First-principles data

Sb₂S₃ in C2/m, #12, sheet, 2-layer; PET-OMat-S+D3(BJ) (machine-learned potential); cleaving energy 0.30 J/m2
BaHfZn₂ (110) surface in P4/mmm, #123, 9.9 Å thick; PET-MAD-S 1.6 (machine-learned potential); surface formation energy 0.71 J/m2
ordered Sn₀.₂₅Ge₀.₇₅ in P3m1, #156; r2SCAN; theoretical energy gap between occupied and unoccupied states 0.132 eV
ordered Sc₀.₅In₀.₂₅Ga₀.₂₅N in P2₁/m, #11; PBEsol; V/N 11.1 A^3/atom
ordered Ge₀.₅Si₀.₅O₂ in Cmmm, #65, Ga_Ge center, 1 out of 4; r2SCAN; length of lattice vector a 6.055 angstrom; cell length b 6.164 angstrom; unit-cell edge length c 2.783 angstrom; ⟨dNN⟩ (dopant site, 6-fold coordination) 1.932 angstrom; ΔV_atom/V_atom 1.247 %
ordered GaSe₀.₅S₀.₅, sheet; PBE (remark: doubtful); mh* (harmonic average over directions) 2.768 m_e
Fe2TeSe in R-3m, (11-20) surface, 3.6 Å film; PET-OMat-S (machine-learned potential); surface formation energy 0.13 J/m2
alpha-GeS, sheet, 5-layer; vdW-DF-cx; electron affinity (EA) 3.64 eV; vs experiment: GeS (Pnma): electron affinity = 4.11 eV (photoemission ionisation energy minus band gap)
KNbO₃ in Amm2, #38, neutral V_K center, 30-site supercell, all Δμ = 0 relative to the elemental phases; MACE-MPA-0 (machine-learned potential); energy of formation 3.67 eV
MoSe2, sheet, under -1% of biaxial strain in its plane; vdW-DF2; theoretical max. energy gap near EF 1.545 eV; theoretical energy gap between occupied and unoccupied states 1.545 eV
ordered Si₂.₅Ge₀.₅C₂ in Cm, #8, B_Si center (site 3 of 5), 1 out of 15; PBE; density of states N(E) averaged over approximately EF ± 0.4 eV 0.065 states/eV per atom
Cd₂ZnTe₃ (100) surface in Imm2, #44, 8.9 Å thick; HSE06@PBE; theoretical min. direct gap 2.233 eV
alpha-SnO in P4/nmm, sheet, 1 layer; optB88-vdW; VBM depth below vacuum 5.56 eV; vs experiment: SnO (P4/nmm): ionisation energy = 4.65 eV (film, p-type, measured in air, photoelectron spectroscopy in air)
NiAsP in Pca2₁, #29; PET-OMat-S (machine-learned potential); V/N 14.8 A^3/atom
Zn₃S₂Se in P3m1, #156, neutral Znᵢ center, 36 atoms/cell; r2SCAN; largest displacement magnitude among host-lattice atoms 0.302 angstrom
hcp Cu (0001) surface, 8.4 Å thick; r2SCAN; theoretical band gap 0.00 eV; vs experiment: bulk Cu (Fm-3m): band gap = 0 eV (a metal, no gap)